Calculated properties

PBEsol run on TiO2 (titanium dioxide) (space group P3221) finished: atomic volume = 20 A^3/atom [experimental value: TiO2 (P42/mnm): volume = 10.41 Å³/atom (diffraction)]